DFT results

When the neutral Co(Cu) defect in Co1 Cu1 Sc1 Sn1 [#216] (32 atoms/cell) is calculated with DFT (r2SCAN), the mean outward shift of the defect site's first shell of neighbours is -0.032 Å and the largest shift of a host atom is 0.034 Å.

We ran DFT (r2SCAN) on the Ta(Nb) defect in Cu2 Nb1 Zr3 [#123] (1 out of 4) (remark: doubtful: the k-mesh, or the interpolation on it, may be too coarse) and found that its lattice constant a is 3.231 Å, its lattice constant c is 10.60 Å and its mean distance from the doped site to its 14 nearest neighbours is 3.138 Å.

When the neutral Nb(W) defect in C6 Nb2 Si3 W1 [#156] (48 atoms/cell) is calculated with r2SCAN+SOC, the density of states within about 0.4 eV of the Fermi level is 0.237 states/eV per atom.

We ran DFT (LDA) on the neutral Se(Ge) defect (site 1 of 4) in ordered Sn0.5Ge0.5Se0.125Te0.875 [#1] (32 atoms/cell) and found that its computed gap between filled and empty levels is 0.000 eV.

In experiments on Ag4 Lu1 (I4/m), a = 6.67, c = 4.158 Å (diffraction). We ran DFT (r2SCAN) on Ag4 Lu1 [#87] and found that its lattice constant a is 6.696 Å, its lattice constant c is 4.151 Å, its density is 10.82 g/cm³, its mean distance to the nearest neighbour is 2.941 Å and its shortest distance between two atoms is 2.932 Å.

We ran MACE-MPA-0 (machine-learned potential) on Ag substituting for Pd in V2CoPd [P4/mmm] (1 in 8) and found that its substitution energy is 1.31 eV.

We ran PET-OMat-S (machine-learned potential) on Cu4 Nb1 Ti4 W3 [#107] and found that its volume is 15.0 Å³ per atom.

When Ag3 Al2 Ni1 Ti6 [#107] is calculated with HSEsol (remark: doubtful: it includes the strain energy of another functional's geometry), the energy of mixing from Ti3Ni2Al and Ti3Ag2Al in the P4/mmm structure is 87.46 meV/atom.